Calculated properties

formula & space group & case & functional & average volume per atom [Å³/atom] & experimental value \\
\hline
CHf$_2$N$_3$Ti$_2$ & P4mm & - & optB88-vdW & 11.0 & - \\
Cd$_6$O$_8$Ti & Fm$\bar{3}$m & - & SevenNet-0 (machine-learned potential) & 14.0 & - \\
BiK$_2$LaS$_4$ & P2/m & - & r2SCAN0 & 28.0 & - \\
AgAuIn$_2$O$_4$ & P$\bar{6}$m2 & under an applied pressure of 4 GPa & DFT-HSE06 & 14.3 & - \\
At$_2$Ca$_3$I$_4$ & P$\bar{1}$ & - & r2SCAN+D3(BJ) & 41.5 & - \\
CaTa2O6 & C2/m & - & PET-OMAD-S (machine-learned potential) & 13.7 & CaTa2O6 (Pnma): volume 12.41 Å³/atom (diffraction) \\
Co$_4$Fe$_3$Ge & P4/mmm & under an applied pressure of 4 GPa & DFT-PBEsol & 10.9 & - \\
cubic trivanadium silicide & - & +0.8% uniaxial deformation along [111] & MACE-MPA-0 (machine-learned potential) & 12.7 & unstrained V3Si (Pm-3n): volume 13.03 Å³/atom (diffraction) \\
RbK4AuBi2 & R-3m & - & MS1 & 40.4 & - \\
CaSc$_2$Te$_3$ & P$\bar{3}$m1 & - & DFT-HSE06 & 27.2 & - \\
CdPb$_2$SnTe$_4$ & P2/m & - & SCAN & 32.0 & - \\
LiCuAl2Se4 & I-4 & - & DFT (LDA) & 21.2 & - \\
Ag$_2$HgSe$_3$SiTe & Cm & - & DFT-PBEsol & 26.3 & - \\
antifluorite AsRh$_2$ & - & - & DFT-PBEsol & 15.1 & - \\
Cr$_5$Ti & C2/m & - & HISS & 11.7 & - \\
Nb & Im-3m & - & DFT (LDA) & 17.4 & volume 18.56 Å³/atom (diffraction) \\